Simulation summary

Calculations on B2AsN (space group No. 115) with DFT-LDA yield a S-wave velocity of the polycrystalline material of 6.088 km s⁻¹ and a Debye temperature (elastic) of 949.7 K.

With PBEsol+SOC, we obtain for Al2AsSb (space group P-4m2) (+1% biaxial strain in the (001) plane) a V/N of 26 Å3/atom.

Calculations on TiWRuC (space group No. 187) (same cell size and shape as TiWAlC) with r2SCAN meta-GGA yield a mean nearest-neighbour distance of 2.297 Å and a mean bond length between the Ru site and its 12 nearest neighbours of 2.889 Å.

Calculations on ilmenite-type sodium niobium oxide (space group No. 148) with HSE06 hybrid DFT yield a theoretical electronic band gap of 5.6 eV. Measurements on NaNbO3 (orthorhombic perovskite, Pbcm) find a band gap of 3.45 eV.

With optB86b-vdW, we obtain for TaVN2 (space group No. 187) a density of states N(E) averaged over approximately EF ± 0.2 eV of 0.307 states/eV per atom and a mean Fermi velocity ⟨vF⟩ of 2.898 10⁵ m/s.

Calculations on TiCoAg2 (space group P4mm) with DFT (PBEsol) yield a calculated density of 8.976 g/cm^3, a mean nearest-neighbour distance of 2.588 Å, a cell length a of 2.943 Å, a length of lattice vector c of 6.890 Å and an average Ag-site bond length (first coordination sphere) of 2.909 Å.

Calculations on rock-salt lead(II) selenide (external pressure of 8 GPa) with PET-OMAD-S (machine-learned potential) yield a V/N of 25 Å3/atom. Experimentally, PbSe (Fm-3m) at ambient pressure has a volume of 28.67 Å³/atom (298 K, diffraction).

With DFT (PBEsol), we obtain for hexagonal zinc telluride (space group No. 186) ((0001)-plane biaxial strain: -3.6%, cell clamped out of plane) an energy difference ΔE with respect to the unstrained lattice of 30.75 meV/atom and an average in-plane normal stress (+ tensile, − compressive) of -5.146 GPa.

Calculations on W2GeSi (space group No. 187) with PET-MAD-S 1.6 (machine-learned potential) yield a stiffness matrix element C44 of 217.8 GPa, a ν_VRH of 0.232, a polycrystalline P-wave velocity of 5.680 km s⁻¹, a S-wave velocity of the polycrystalline material of 3.357 km s⁻¹ and a Debye temperature (elastic) of 445.1 K.

Calculations on TiNbAl2 (space group No. 139) with DFT (PBEsol) yield an electrical resistivity at 300 K of 25 μΩ cm.

With r2SCAN meta-GGA, we obtain for PtAu (space group No. 166) a V/N of 16 Å3/atom.

With DFT (PBEsol), we obtain for Li3As (space group P63/mmc) a theoretical direct gap Eg,dir of 1.785 eV.

Calculations on Nb7Au (space group No. 229) with DFT (PBE) yield a density of states N(E) averaged over approximately EF ± 0.4 eV of 0.897 states/eV per atom.

With DFT (PBEsol), we obtain for zinc-blende cadmium(II) sulfide (space group No. 216) a ν_VRH of 0.369, a polycrystalline P-wave velocity of 4.179 km s⁻¹, a S-wave velocity of the polycrystalline material of 1.903 km s⁻¹ and a Debye temperature (elastic) of 218.9 K. As measured, CdS (P63mc) has a longitudinal speed of sound of 4.5 km/s (single crystal, 300 K, piezoelectrically active mode). As measured, CdS (hexagonal, P63mc) has a Poisson's ratio of 0.38 (polycrystal, 293 K) and a Debye temperature of 215 K. As measured, CdS (hexagonal, class 6mm, P63mc) has a transverse speed of sound of 1800 m/s (piezoelectrically stiffened shear mode v4D).

With RPBE, we obtain for BeZnSeTe (space group R3m) (+1% uniaxial strain along [0001]) a theoretical electronic band gap of 1.6 eV.

Calculations on HfSiC2 (space group No. 156) (biaxial ε∥ = -0.8%, (0001) plane) with DFT (PBEsol) yield a cell length a of 3.338 Å, a length of lattice vector c of 5.366 Å, a calculated density of 7.396 g/cm^3, a mean nearest-neighbour distance of 1.943 Å, a minimum first-shell coordination distance d_min of C of 1.851 Å and a d_max from C to its first coordination shell of 2.234 Å.